First-principles data

When K3VSi2O7 [#63] is calculated with r2SCAN meta-GGA, the largest spin moment on one atom is 1.900 μB. When Eu2Sc2CAs2 [#187] is calculated with DFT (PBEsol), the largest spin moment on one atom is 6.500 μB. When MnGeO3 (orthopyroxene (enstatite type), Pbca) at ambient pressure is measured, the ordered moment is 4.27 μB (for Mn, 4.2 K, first Mn sublattice, neutron diffraction). We ran r2SCAN meta-GGA on MnGeO3 [#161] (at 5 GPa) (remark: not the ground state) and found that its largest spin moment on one atom is 4.525 μB. When cubic AlV2O4 (started as Imma) is calculated with r2SCAN+rVV10 (remark: not the ground state; doubtful: the cell's symmetry or starting geometry may have kept it from a lower structure), the largest spin moment on one atom is 2.243 μB and the energy relative to the Fd-3m structure is -0.02 meV/atom. We ran r2SCAN meta-GGA on Mg3B2VO8 [Pmc21] and found that its largest spin moment on one atom is 1.030 μB. We ran r2SCAN meta-GGA on Li3V2SbO6 [#12] and found that its largest spin moment on one atom is 1.988 μB. When Mg3FeRh8O16 [#8] is calculated with r2SCAN meta-GGA, the largest spin moment on one atom is 3.570 μB. Experimentally, BaYCo4O7 (orthorhombic Pbn2_1, Pna21) has an ordered moment of 3.29 μB (for Co, 2 K, Co in triangular layers, neutron diffraction). When BaYCo4O7 [#36] is calculated with PBE+U, the largest spin moment on one atom is 2.940 μB. When Li6Ti2VF18 [P-3] is calculated with PBE+U, the largest spin moment on one atom is 0.990 μB. When CdMnTe2 [#156] (at 1.5 GPa) is calculated with DFT (PBEsol), the largest spin moment on one atom is 4.236 μB. We ran PBE+U on Ge2V3O8 [P21/c] and found that its largest spin moment on one atom is 2.660 μB. When a two-dimensional crystal of ScFeCl6 is calculated with HSE06 hybrid DFT, the largest spin moment on one atom is 4.078 μB. We ran r2SCAN meta-GGA on Ca2CoO3F [#67] and found that its largest spin moment on one atom is 2.610 μB. When SrCo9Ge4 [#140] is calculated with DFT (PBE), the largest spin moment on one atom is 1.270 μB. We ran MS2 on Tl2MnGeTe4 [#121] and found that its largest spin moment on one atom is 4.212 μB. We ran DFT (PBE) on FeCo2CSn [#123] (+1.5% biaxial strain in the (001) plane) and found that its largest spin moment on one atom is 1.367 μB, its energy relative to the unstrained cell is 6.528 meV/atom and its mean in-plane stress, positive in tension is 5.709 GPa. When Ni3SO6 [#146] is calculated with HSE06 hybrid DFT (remark: not the ground state), the largest spin moment on one atom is 1.709 μB. We ran r2SCAN meta-GGA on K2VF5 [#12] and found that its largest spin moment on one atom is 1.840 μB. When MnSe [R-3m] (+0.75% biaxial strain in the (0001) plane) is calculated with DFT (PBEsol), the largest spin moment on one atom is 4.088 μB. We ran PBE+U on Ag4VOsO6 [#5] and found that its largest spin moment on one atom is 1.890 μB. We ran DFT (PBEsol) on Sc2BiFeO6 [Cm] and found that its largest spin moment on one atom is 3.831 μB. When MgCdCr4Se8 [#216] (spins ferromagnetic) is calculated with rSCAN, the largest spin moment on one atom is 3.124 μB. When BaP2Cr2O8 [#1] is calculated with PBE+U, the largest spin moment on one atom is 3.750 μB. We ran r2SCAN meta-GGA on Li2Mn2BiO6 [#12] and found that its largest spin moment on one atom is 3.670 μB. As measured, CuCrO2 (R-3m) has an ordered moment of 2.8 μB (for Cr, give or take 0.2, the largest moment of an elliptical helix, at 5 K, by neutron diffraction, on a single crystal). When CuCrO2 [#12] (-1% biaxial strain in the (001) plane) is calculated with DFT (PBEsol), the largest spin moment on one atom is 2.630 μB, the energy relative to the unstrained cell is 1.455 meV/atom and the mean in-plane stress, positive in tension is -1.980 GPa. When K2NaFeF6 [#225] is calculated with r2SCAN meta-GGA, the largest spin moment on one atom is 4.236 μB. When V2SnSiO8 [Imm2] is calculated with DFT (PBEsol), the largest spin moment on one atom is 1.099 μB. When Bi2FeAlO6 [#146] (+3% biaxial strain in the (0001) plane) is calculated with r2SCAN meta-GGA (remark: not the ground state), the largest spin moment on one atom is 4.096 μB and the mean in-plane stress, positive in tension is 9.582 GPa. Measurements on unstrained K2MnF4 (K2NiF4 type, I4/mmm) find an ordered moment of 4.54 μB (single crystal, for Mn, 4.2 K, neutron scattering). When K2MnF4 [#139] (+1.5% uniaxial strain along [110]) is calculated with rev-vdW-DF2+U, the largest spin moment on one atom is 4.638 μB. We ran DFT (PBE) on MnFe4SiP2 [#140] and found that its largest spin moment on one atom is 1.720 μB. When Cs2V2Al2O7 [Cm] is calculated with PBE+U, the largest spin moment on one atom is 1.580 μB. We ran DFT (PBEsol) on NbV2MoO6 [#146] (remark: doubtful) and found that its largest spin moment on one atom is 1.566 μB.